Calculated properties

According to DFT-r2SCAN, Ag3PO4 in P-43n has a mean atomic volume of 13.6 Å³ per atom. In experiments on Ag3PO4 (P-43n), the volume is 13.68 Å³/atom (diffraction).
According to DFT-r2SCAN, Hf2Ga7NaN10 in P3m1 has a mean atomic volume of 11.8 Å³ per atom.
According to DFT-r2SCAN, Pt3Ni2Ta2Sc2 in I4/mmm has a mean atomic volume of 16.1 Å³ per atom.
According to DFT-HSE06, Zn4GeS6 in I-42d has a mean atomic volume of 20.9 Å³ per atom.
According to DFT-r2SCAN, KCa6O6(O2) in P21/c has a mean atomic volume of 14.1 Å³ per atom.
At the r²SCAN+D4 level, IrAlTe4 in P2/m shows a mean atomic volume of 25.5 Å³ per atom.
According to r²SCAN+rVV10, AgBa in Cmcm has a mean atomic volume of 35.4 Å³ per atom. As measured, AgBa (Pnma) has a volume of 35.86 Å³/atom (diffraction).
According to r²SCAN+U, Tl2Ba5Fe5S12O48 in P-1 has a mean atomic volume of 13.9 Å³ per atom.
At the r²SCAN+rVV10 level, CdPbCaF6 in P3m1 shows a mean atomic volume of 14.3 Å³ per atom.
At the DFT (LDA) level, SnGaSbO6 in P42nm shows a mean atomic volume of 11.0 Å³ per atom.
According to DFT-r2SCAN, Ti9N7 in C2/m has a mean atomic volume of 10.6 Å³ per atom.
At the DFT-r2SCAN level, VNbC2 in P63/mmc shows a mean atomic volume of 10.1 Å³ per atom.
At the DFT-r2SCAN level, InCuIrY in F-43m shows a mean atomic volume of 18.3 Å³ per atom.
At the DFT-r2SCAN level, BaB6C15N3 in R32 shows a mean atomic volume of 13.9 Å³ per atom.
At the DFT-r2SCAN level, Cu4ZnAl in P4/nmm shows a mean atomic volume of 12.2 Å³ per atom.
According to r²SCAN+rVV10, Zr2ScN2 in R-3m has a mean atomic volume of 14.2 Å³ per atom.